Simulation summary

[EAM (force field)] Ti2W2Cu (Cm), -1% uniaxial strain along [010] (remark: doubtful: it relaxed to a cell whose proportions differ from the given one's by over 8%): V/N = 16 Å^3/atom
[HSE06@PBE] ordered Hf0.5Zr0.5GeO4 (#3), shear strain of +3.38% between the [010] and [001] directions: calculated lowest direct band-gap energy E_dir = 4.874 eV
[PBEsol] 4H-Ge (P63/mmc), +0.75% biaxial strain in the (10-10) plane (remark: without LO-TO splitting): ω_max(Γ) = 285 cm-1; vs experimental value: unstrained Ge (diamond, Fd-3m): highest zone-centre phonon = 300.7 cm⁻¹ (single crystal, 298 K, Raman scattering)
[PBEsol] LaYO3 (#156), biaxially strained by -1.5% in the (10-10) plane: lattice parameter c = 5.823 Å, mass density = 6.328 g/cm3, ⟨dNN⟩ = 2.296 Å, shortest O–neighbor distance in the first coordination shell = 2.189 Å, distance from O to its farthest first-shell neighbor = 3.105 Å, out-of-plane strain normal to (10-10) = 2.035 %
[PBEsol] NaCoZr2F11 (#12), under uniaxial strain of +1% in the [010] direction: V/N = 14 Å^3/atom; vs experimental value: unstrained NaCoZr2F11 (C2/m): volume = 13.98 Å³/atom (293 K, diffraction)
[PBE] Mg3CdZn2O6 (#8), biaxially strained by +1% in the (001) plane: a = 12.28 Å, lattice parameter b = 3.379 Å, lattice parameter c = 7.827 Å, mass density = 4.351 g/cm3, ⟨dNN⟩ = 2.014 Å, shortest O–neighbor distance in the first coordination shell = 1.965 Å
[PBEsol] VZr (Pm-3m), +2.4% uniaxial strain along [001] (remark: doubtful): density of states within about 0.4 eV of the Fermi energy = 1.200 states/eV per atom
[r2SCAN] NiPt3GeSi3 (#6), biaxially strained by -3.6% in the (010) plane: density of states within about 0.2 eV of the Fermi energy = 0.270 states/eV per atom
[PBEsol] Sc3C2F (P-3m1): E_form = -1.4 eV atom⁻¹
[PBE+D3(BJ)] In2SSeTe (#160), keeping the Sb2SSeTe lattice: density of states within about 0.2 eV of the Fermi energy = 0.247 states/eV per atom
[MACE-MPA-0 (machine-learned potential)] CsCl-type BeCo (remark: without LO-TO splitting): ω_max(Γ) = 447 cm-1
[GFN1-xTB (tight binding)] ordered InP0.5As0.5 (#156), P3m1 configuration, 25% heteroatomic pairs: V/N = 27 Å^3/atom
[PBEsol] beta-NaFeO2-type MgSiN2, biaxially strained by -1% in the (100) plane: distance from Si to its farthest first-shell neighbor = 1.762 Å, out-of-plane strain normal to (100) = 0.742 %
[SCAN] Sb2S3, sheet, +1.6% uniaxial strain along a shortest lattice vector, other dimensions held: valence band maximum below the vacuum level = 6.1 eV
[Stillinger-Weber (force field)] 15R-ZnS (#160), under uniaxial strain of -3.6% in the [11-20] direction: V/N = 20 Å^3/atom; vs experimental value: unstrained ZnS (15-layer polytype, R3m): volume = 19.85 Å³/atom (diffraction)
[rigid-ion Morse (force field)] MnGeO3 (#161) (remark: doubtful): lowest optical phonon frequency at Γ (imaginary shown as negative) = 10.83 cm-1
[PET-OMat-S (machine-learned potential)] Mn3Co6In2Sb (#164): G_VRH = 75.09 GPa, VRH Young's modulus = 194.0 GPa, C11 = 274.8 GPa, C12 = 105.8 GPa, C13 = 85.92 GPa, C33 = 292.7 GPa
[PBEsol] TaSi3C4 (#156), ε = +1.6% along [11-20], all other strain components zero: density of states within about 0.4 eV of the Fermi energy = 0.155 states/eV per atom, energy relative to the unstrained structure = 3.263 meV per atom, σ (uniaxial, tension positive) = 6.461 GPa
[PBE+D3] InTe (Fm-3m), at 1.5 GPa: V/N = 29 Å^3/atom; vs experimental value: InTe (Fm-3m) at ambient pressure: volume = 29.22 Å³/atom (diffraction)
[PBEsol] ordered PbHf0.5Zr0.5O3 (#123) (remark: doubtful): CBM effective mass = 0.26 m_e
[PBE] Fe2Co2PtNi (#99), biaxially strained by +1.2% in the (001) plane: maximum spin magnetic moment on a single atom = 2.807 μB, energy relative to the unstrained structure = 1.717 meV per atom, ⟨σ∥⟩ (tension positive) = 1.994 GPa
[r2SCAN] ordered Ba0.5Sr0.5Hf0.5Ti0.5O3 (#25): CBM effective mass = 0.75 m_e
[rSCAN] ordered AgGa1.75Al0.25 (#38) (remark: doubtful: it includes the strain energy of another functional's geometry): E_form = 0.0 eV atom⁻¹
[PET-OMat-S (machine-learned potential)] FePd3B4 (#6): V/N = 10 Å^3/atom